Simulation summary

With r2SCAN+U, we obtain for Cs2TlMoF6 [Fm-3m] (remark: the magnetic order is undecided) a magnetic moment of 0.30 μB per atom. With HSE06, we obtain for the lead holmium oxide PbHo2O2 [Cmcm, orthorhombic] (remark: 4f levels left out) a calculated band-gap energy of 0.00 eV. With HSE06, we obtain for tetragonal CuGaCl$_4$ [P-42c] a calculated band-gap energy of 3.81 eV. With HSE06, we obtain for hexagonal InGaO3 [P63/mmc] a mean atomic volume of 11.5 Å^3/atom. When InGaO3 (P63/mmc) is measured, the volume is 11.42 Å³/atom (diffraction). With Boltzmann equation in PET-OMat, on a structure that the potential relaxed and DFT didn't, we obtain for trigonal NiAs$_2$O$_6$ [P-31m] (temperature: 300) an isotropic average of the lattice thermal conductivity κ$_l$ at 300 K from MLP-based BTE calculations of 16.00 W/m-K, a phonon thermal conductivity in the direction of highest conductivity at 300 K from Boltzmann transport calculations with an ML potential of 18.67 W/m-K, a LTC in the most thermally resistive direction at 300 K from the phonon Boltzmann equation with MLIP force constants of 10.67 W/m-K, a lattice thermal conductivity anisotropy ratio κ$_{max}$/κ$_{min}$ at 300 K (BTE, machine-learned potential) of 1.75, a directionally averaged lattice thermal conductivity κ$_L$ of the isotopically pure crystal at 300 K from the phonon BTE with an ML potential of 16.14 W/m-K and an average phonon linewidth as a percentage of frequency at 300 K from a BTE calculation with a machine learning potential (MLP) of 1.03 %. Calculations on K2TeO3 [P-3] with r2SCANh yield an E$_{form}$ of -1.62 eV atom⁻¹. Calculations on trirutile Ta$_2$VO$_6$ with r2SCAN+U yield a ρ of 8.09 g/cc and an energy relative to the most stable decomposition products of -60 meV per atom. Calculations on monoclinic PSe$_2$ [P2$_1$] with r2SCAN+rVV10 yield a mean atomic volume of 25.2 Å^3/atom.